Computed values

## rhombohedral LaYAl2O6 (R32)
WC results
maximum phonon frequency at Γ (simulation cell): 761.1 1/cm

## Co (Im-3m)
DFT (PBE) results
V/N: 11.0 Å³/atom
lab value: Co (Fm-3m): volume = 11.17 Å³/atom (diffraction)

## orthorhombic TiNbGe2 (Cmmm)
DFT (r2SCAN) results
average DOS within approximately ±0.4 eV of the Fermi level: 0.516 states/eV per atom

## tetragonal ScTaMnCo (P4mm)
DFT (PBEsol) results
bulk elastic modulus: 176 GPa

## B27 TiSi, Ni_Ti center, 1 in every 16 substituted
DFT (PBE) results
energy of substitution: 2.12 eV

## γ-NaAlO2
DFT (r2SCAN) results
V/N: 12.4 Å³/atom

## monoclinic CdSb4 (P2_1/c), (001) surface plane, t_film = 13.6 Å
DFT (LDA) results
average DOS within approximately ±0.2 eV of the Fermi level: 0.141 states/eV per atom

## chalcopyrite CdGeP2, (110) surface plane, t_film = 8.1 Å
HSE06@PBE results
ionisation energy: 5.74 eV

## triclinic Ga6As5Sb (P1), Vac_As^× center (site 1 of 5), 24-site supercell
DFT (PBEsol) results
calculated gap between the highest occupied and lowest unoccupied levels: 0.000 eV

## monoclinic La2SO6 (C2/c)
DFT (PBEsol) results
shortest interatomic contact: 1.481 Å

## In6As5Sb (Pm), Ge substituting for As (site 4 of 5), 1 in 10
DFT (r2SCAN) results
cell length a: 7.569 Å
unit cell dimension b: 4.362 Å
lattice parameter c: 10.75 Å
doped-site bond distance d_avg, averaged over the 4 nearest neighbours: 2.611 Å
volumetric strain based on volume per atom: -0.122 %

## NiSi2 (Fm-3m), neutral Ni-on-Si antisite, 24-atom cell, Ni-rich
DFT (PBEsol) results
ΔE_f: -0.90 eV

## rhombohedral BP (R-3m), (11-20) surface plane, t_film = 6.4 Å
hybrid DFT (HSE06) results
calculated min. direct gap: 1.313 eV
lab value: BP (F-43m): smallest direct gap = 4.25 eV (film, photo- and electroreflectance)

## EuGe2-type CaSi2, (11-20) surface plane, t_film = 9.7 Å
DFT (LDA) results
average DOS within approximately ±0.2 eV of the Fermi level: 0.273 states/eV per atom

## orthorhombic PbZrS3 (Pnma), (010) surface plane, t_film = 3.7 Å
HSE06@PBE results
ionisation energy: 6.71 eV

## CuPt-ordered GaAlAs2 (R3m), (11-20) surface, 18.0 Å film
DFT (PBEsol) results
calculated min. direct gap: 1.048 eV